Computed values

With LDA, we obtain for Li₂Se₃Sn₂ (#12) an atomic volume of 22 Å3/atom.
With PET-OMat-S (machine-learned potential), we obtain for NaPSr (#129) an atomic volume of 33 Å3/atom.
Calculations on Ag₂GeSeTe₃Zn (#8) with r2SCAN+SOC yield an atomic volume of 29 Å3/atom.
With HSE, we obtain for CuTe₄Zn₃ (#215) ((110) in-plane biaxial strain of +2%) an atomic volume of 28 Å3/atom.
With GGA-PBEsol, we obtain for rocksaline MgMoN₂ ((101̄0) in-plane biaxial strain of -4.5%) an atomic volume of 9 Å3/atom. As measured, unstrained MgMoN2 (P63/mmc) has a volume of 9.68 Å³/atom (298 K, diffraction).
With r2SCAN+SOC, we obtain for Mg2HfIn (P4/mmm) an atomic volume of 21 Å3/atom.
Calculations on In₂NNi₆ (#225) with PET-OMAD-S (machine-learned potential) yield an atomic volume of 12 Å3/atom.
With r²SCAN, we obtain for AgCu2GaO4 (I-42m) an atomic volume of 12 Å3/atom.